DFT results

gamma′-Ni3Al (Pm-3m), +1.6% biaxial strain in the (001) plane, other dimensions held | r2SCAN (remark: without LO-TO splitting) | ω_max(Γ) 326 1/cm
rhombohedral ordered AgGa1.5Al1.5 (R32, No. 155) | PBEsol (remark: without LO-TO splitting) | ω_max(Γ) 338 1/cm
tetragonal Rh-Co compound RhCo5 (P4/mmm, No. 123), lattice fixed to that of RhCu5 | HSE06 (remark: without LO-TO splitting) | ω_max(Γ) 275 1/cm
trigonal Ta4Zr2C3 (tantalum zirconium carbide) (P31m, No. 157) | PBEsol (remark: without LO-TO splitting) | ω_max(Γ) 649 1/cm
RbCuCl2 (P4/nmm) | HSE06 (remark: without LO-TO splitting) | ω_max(Γ) 242 1/cm
triclinic Rb3ZnF6 (rubidium zinc fluoride) (P-1, No. 2), lattice fixed to that of K3ZnF6 | PBEsol (remark: without LO-TO splitting) | ω_max(Γ) 479 1/cm
cubic Li-Ti-Pt-In compound LiTiPtIn (F-43m, No. 216) | PET-OMat-S (machine-learned potential) (remark: without LO-TO splitting) | ω_max(Γ) 374 1/cm
MoPt2-type Pt2V (Immm, No. 71), under biaxial strain of -0.75% in the (010) plane | SG4 (remark: without LO-TO splitting) | ω_max(Γ) 240 1/cm
tetragonal Cu2HgSe4Si (I-42m, No. 121), ε_biax = -4.5% in the (001) plane, all other strains zero | PBEsol (remark: without LO-TO splitting) | ω_max(Γ) 456 1/cm
wurtzite cadmium oxide (P6_3mc, No. 186) | LDA (remark: without LO-TO splitting) | ω_max(Γ) 446 1/cm [experimental value: CdO (rocksalt, Fm-3m): highest zone-centre phonon = 262 cm⁻¹ (infrared measurements)]
hexagonal W2RuN (tungsten ruthenium nitride) (P-6m2, No. 187) | PBEsol (remark: without LO-TO splitting) | ω_max(Γ) 524 1/cm
defect chalcopyrite CdAl2Se4 (I-4) | PBEsol (remark: without LO-TO splitting) | ω_max(Γ) 371 1/cm
orthorhombic MgMn2Hg2Te5 (magnesium manganese mercury telluride) (Imm2, No. 44), lattice fixed to that of MgCd2Hg2Te5 | r2SCAN (remark: without LO-TO splitting) | ω_max(Γ) 257 1/cm
hexagonal ScTiN (scandium titanium nitride) (P-6m2, No. 187) | HSE06 (remark: without LO-TO splitting) | ω_max(Γ) 636 1/cm
CuAgSn8 (C222) | MACE-MPA-0 (machine-learned potential) (remark: without LO-TO splitting) | ω_max(Γ) 132 1/cm
beta-hafnium molybdate, uniaxially strained by -1.5% along [100] | PET-OMat-S (machine-learned potential) (remark: without LO-TO splitting) | ω_max(Γ) 954 1/cm
ZnMoN2 (P63/mmc) | r2SCAN (remark: without LO-TO splitting) | ω_max(Γ) 739 1/cm
orthorhombic SrCaZnAs2 (strontium calcium zinc arsenide) (Cmc2_1, No. 36), under biaxial strain of +1.6% in the (100) plane | PET-OMAD-S (machine-learned potential) (remark: without LO-TO splitting) | ω_max(Γ) 248 1/cm
orthorhombic In5Ge (indium germanide) (Cmmm, No. 65) | MACE-MPA-0 (machine-learned potential) (remark: doubtful: it relaxed to a cell whose proportions differ from the given one's by over 8%; without LO-TO splitting) | ω_max(Γ) 108 1/cm
trigonal EuMn2P2 (europium manganese phosphide) (P-3m1, No. 164) | PBEsol (remark: without LO-TO splitting) | ω_max(Γ) 400 1/cm
trigonal Au-Ag-Sn compound Au2AgSn2 (P3m1, No. 156) | PBEsol (remark: without LO-TO splitting) | ω_max(Γ) 135 1/cm
tetragonal gallium phosphide (I4mm, No. 107) | PBEsol (remark: without LO-TO splitting) | ω_max(Γ) 313 1/cm [experimental value: GaP (F-43m): highest zone-centre phonon = 366 cm⁻¹ (300 K, infrared reflectivity)]
rhombohedral C2N2TaZr3 (R-3m, No. 166) | r2SCAN (remark: without LO-TO splitting) | ω_max(Γ) 652 1/cm
orthorhombic ordered In0.75Al0.25As (Pmm2, No. 25) | r2SCAN (remark: without LO-TO splitting) | ω_max(Γ) 344 1/cm
zinc-blende aluminum antimonide | PBEsol+D3(BJ) (remark: without LO-TO splitting) | ω_max(Γ) 330 1/cm [experimental value: highest zone-centre phonon = 319 cm⁻¹ (infrared reststrahlen reflectivity)]
β-BaO8P2Zr | HSE06 (remark: without LO-TO splitting) | ω_max(Γ) 1226 1/cm
3R-MoSe2 (R3m) | rVV10 (remark: without LO-TO splitting) | ω_max(Γ) 327 1/cm [experimental value: MoSe2 (monolayer, P63/mmc): highest zone-centre phonon = 355.1 cm⁻¹ (monolayer, 4 K, near-resonant Raman)]
K2Be2PAs (P-6m2) | PBEsol (remark: without LO-TO splitting) | ω_max(Γ) 587 1/cm
orthorhombic NbO4P (Cmcm, No. 63) | PBEsol (remark: without LO-TO splitting) | ω_max(Γ) 1011 1/cm
rhombohedral Be2HgS2Se (R3m, No. 160) | HSE06 (remark: without LO-TO splitting) | ω_max(Γ) 605 1/cm
orthorhombic ordered YAs0.75Sb0.25 (Cmmm, No. 65) | PET-OMAD-S (machine-learned potential) (remark: without LO-TO splitting) | ω_max(Γ) 205 1/cm
InGa4N2As3 (R3m), at 1.5 GPa | r2SCAN (remark: without LO-TO splitting) | ω_max(Γ) 624 1/cm